| Compound | Space group | System | Method | Volume per atom [Å³ per atom] | experiment |
|---|---|---|---|---|---|
| ordered Ga0.75In0.25N | Cm, No. 8 | - | PBE | 12.8 | - |
| In3GaAlSb5 | Cm | - | SevenNet-l3i5 (machine-learned potential) | 33.8 | - |
| rock-salt LiCl | Fm-3m | - | MACE-MPA-0 (machine-learned potential) | 17.4 | volume = 17.00 Å³/atom (diffraction) |
| SnIn3Ag3Sb | Pm, No. 6 | - | PET-OMAD-S (machine-learned potential) | 22.8 | - |
| La3Ni5P | Imma | - | PBE | 18.1 | - |
| InLaN2 | P4/mmm, No. 123 | - | PBEsol | 15.7 | - |
| K4Ag2AsBi | Amm2 | - | PET-MAD-S 1.6+D3(BJ) (machine-learned potential) | 31.6 | - |
| NbW3S7Se | Cm | - | PBE+D3(BJ) | 17.9 | - |
| Zn2MgO3 | I-4m2, No. 119 | (001)-plane biaxial strain: -2.4% | rigid-ion Morse (force field) | 11.7 | - |
| PtSnHfSe6 | P3m1, No. 156 | - | PBE+D3(BJ) | 23.3 | - |
| ThCr2Si2-type BaPd2As2 | I4/mmm | - | SevenNet-l3i5 (machine-learned potential) | 21.9 | - |
| ordered Hf0.25Zr0.25Ti0.5O2 | C222, No. 21 | - | PET-MAD-S 1.6 (machine-learned potential) | 12.8 | - |
| CoNiCuAl3 | P4mm | - | PBEsol | 12.0 | - |
| MnInSr2O5 | Ima2, No. 46 | - | PBE+U | 14.4 | - |
| YLaO3 | P-3m1, No. 164 | (0001)-plane biaxial strain: -0.8% | PET-OMAD-S (machine-learned potential) | 15.3 | - |
| Ge7Si5 | P3m1, No. 156 | (10-10)-plane biaxial strain: +3% | PET-OMAD-S (machine-learned potential) | 22.4 | - |
| Sn2GeTe3 | P-3m1, No. 164 | under uniaxial strain of +0.8% in the [1-100] direction | PET-OMat-S (machine-learned potential) | 30.9 | - |
| Ni2YB2C | I4/mmm, No. 139 | at 15 gigapascals | PBE | 10.1 | - |
| In2AlGaO6 | R3 | - | MACE-MPA-0 (machine-learned potential) | 11.0 | - |
| orthorhombic tridymite (SiO2) | C222_1, No. 20 | under uniaxial strain of -1% in the [010] direction | PBE | 15.6 | unstrained SiO2 (C2221): volume = 15.08 Å³/atom (diffraction) |
| ordered Ge0.2Si0.8 | C2/m, No. 12 | under uniaxial strain of +2% in the [010] direction | PBE | 21.3 | - |
| InSbSe2Te | R3m, No. 160 | - | optB88-vdW | 29.8 | - |
| Nb2TaHf3C6 | P-3m1, No. 164 | (11-20)-plane biaxial strain: -1.2% | PBE | 11.6 | - |
| hexagonal CdTe | - | - | SevenNet-0 (machine-learned potential) | 36.4 | CdTe (F-43m): volume = 34.01 Å³/atom (diffraction) |
| Nb2GeS | Imm2 | - | PBEsol | 16.2 | - |
| AlScO3 | R32, No. 155 | - | MACE-MPA-0+D3(BJ) (machine-learned potential) | 10.1 | AlScO3 (Pnma): volume = 9.30 Å³/atom (283 K, diffraction) |
| Sn5ZnP2BiAs | Amm2, No. 38 | - | PBEsol | 25.9 | - |
| ReTaS2Te2 | P3m1, No. 156 | - | optB88-vdW | 22.9 | - |
| LiBiO3 | R-3c | at 4 GPa | PBEsol | 11.6 | - |
| ordered Cd0.6Zn0.4Se | R3m, No. 160 | (11-20)-plane biaxial strain: +1.5% | SevenNet-0 (machine-learned potential) | 27.8 | - |
| ordered Ge0.75Sn0.25Se0.5Te0.5 | Pmmm, No. 47 | - | PBEsol | 25.0 | - |
| TaZrBa2O6 | P4/mmm, No. 123 | - | AM05 | 14.1 | - |